Computed values

Q: What does r²SCAN give for Zn₆LaBa₂ (space group No. 191)?
A: The volume is 26.2 Å³ per atom.

Q: What does r²SCAN give for B2 MgTl (space group Pm-3m)?
A: The volume is 23.9 Å³ per atom.
Experiment gives it a volume of 23.88 Å³/atom (diffraction).

Q: What does r²SCAN give for CaMgZnGa (space group F-43m)?
A: The volume is 20.6 Å³ per atom.

Q: What does r²SCAN give for Mn₆LiP₄ (space group No. 187)?
A: The volume is 12.6 Å³ per atom.